Calculated properties

* (100)-oriented RbNaO surface (P4/nmm), 8.1 Å thick film: PBEsol electron affinity (EA) 1.35 eV
* Fe$_{3}$As (Pm-3n), neutral iron vacancy, 32 atoms per supercell: PBEsol density of electronic states g(E) within roughly 0.4 eV on either side of the Fermi level 0.711 states/eV per atom, DOS spin polarization near E$_{F}$ -29.56 %, M$_{tot}$ per cell 52.01 μ_B, highest spin moment of any atom 2.405 μ_B
* LiSnS2 (R-3m), (11-20) surface, 9.4 Å film: PBEsol density of electronic states g(E) within roughly 0.2 eV on either side of the Fermi level 0.176 states/eV per atom
* B2 NiAl: r2SCAN+rVV10 density of electronic states g(E) within roughly 0.4 eV on either side of the Fermi level 0.437 states/eV per atom
* (001)-oriented perovskite CaPbO$_{3}$ surface, 8.5 Å thick film: PBEsol specific surface energy 1.00 J m-2
* BaAl$_{2}$Ti$_{2}$O$_{8}$ (P-3): HSE06 calculated direct band gap 6.681 eV
* Sr$_{2}$GeS$_{4}$ (Fddd): HSE06 theoretical density 3.192 g cm⁻³, mean nearest-neighbour (NN) spacing 2.433 angstrom, a 7.818 angstrom, cell parameter along the b axis 12.55 angstrom, c 15.96 angstrom, average nearest-neighbor distance around Sr (CN = 6) 3.017 angstrom [lab value: Sr2GeS4 (monoclinic, P21/m): density 3.51 g/cm³]
* β′-Mg$_{9}$Si$_{5}$, substitutional platinum impurity at the silicon site (site 3 of 3), on 1 of 10 sublattice sites: HISS density of electronic states g(E) within roughly 0.4 eV on either side of the Fermi level 0.183 states/eV per atom
* ZrNi6Ge6 (P-31m): PBEsol+DMFT largest local d moment surviving at long times in the paramagnet 0.066 μ_B, largest instantaneous d-shell magnetic moment 0.985 μ_B
* (100)-oriented La$_{2}$RuZn$_{4}$ surface (P4/nmm), 3.5 Å thick film: r2SCAN mean nearest-neighbour (NN) spacing 2.601 angstrom, slab thickness d between the centres of the outermost atoms 2.507 angstrom, shortest interatomic distance 2.465 angstrom
* K3InF4 (R3m): PBEsol elastic stiffness coefficient c$_{33}$ 42.70 GPa, elastic stiffness coefficient c$_{44}$ 12.39 GPa, highest Γ-point phonon frequency of the simulation cell 248.7 1/cm, Poisson's ratio (Hill) 0.322, longitudinal wave speed c$_{L}$ in a polycrystal 3.598 km/s, aggregate shear-wave velocity V$_{S}$ 1.845 km/s
* Cs$_{2}$PdH$_{2}$ (I4/mmm), substitutional rubidium impurity at the cesium site, on 1 of 10 sublattice sites: r2SCAN ΔE$_{sub}$ 0.07 eV
* (100)-oriented CoCuAl surface (P2$_{1}$/m), 11.5 Å thick film: LDA net magnetization 0.41 μB per atom
* corundum (Al$_{2}$O$_{3}$): HSE06 calculated widest DOS gap near the Fermi level E$_{F}$ 8.153 eV, calculated electronic gap between occupied and empty levels 8.153 eV [lab value: optical gap 8.8 eV (corundum (alpha), 300 K, optical spectroscopy)]
* SnPb$_{2}$CdS$_{4}$ (P4/mmm): r2SCAN cell volume per atom 24.6 Å3/atom
* (001)-oriented Mn$_{2}$Ge surface (I4/mmm), 6.1 Å thick film: HSE06 (remark: doubtful: the cells may be in different spin or electronic states, so their differences needn't come from the stated change) density of electronic states g(E) within roughly 0.2 eV on either side of the Fermi level 0.252 states/eV per atom, DOS spin polarization near E$_{F}$ 5.49 %, highest spin moment of any atom 3.903 μ_B
* LaInAl (P31m), Ge substituting for In, 1 in 9: HSE06 density of electronic states g(E) within roughly 0.4 eV on either side of the Fermi level 0.467 states/eV per atom
* Nb5SiAs2 (I4/mcm): optB88-vdW density of electronic states g(E) within roughly 0.4 eV on either side of the Fermi level 0.562 states/eV per atom
* Mn$_{4}$FeRu$_{3}$Ni$_{4}$Ga$_{4}$ (P-43m): LDA enthalpy of formation -0.14 eV/atom
* YTi$_{2}$Co$_{2}$ (I4/mmm), substitutional nickel impurity at the cobalt site, on 1 of 10 sublattice sites: r2SCAN+rVV10 ΔE$_{sub}$ -0.35 eV
* (101)-oriented NbMo$_{4}$Cr surface (P4/mmm), 11.8 Å thick film: HSE06 calculated VBM–CBM gap 0.00 eV
* SnTeS4 (Pmn21), sheet, 1 layer: rVV10 electron affinity (EA) 5.44 eV
* (11-20)-oriented CoNi$_{3}$ surface (R-3m), 3.7 Å thick film: r2SCAN electron work function 4.25 eV
* (10-10)-oriented YNiIn surface (P-62m), 19.1 Å thick film: EV93 density of electronic states g(E) within roughly 0.2 eV on either side of the Fermi level 0.830 states/eV per atom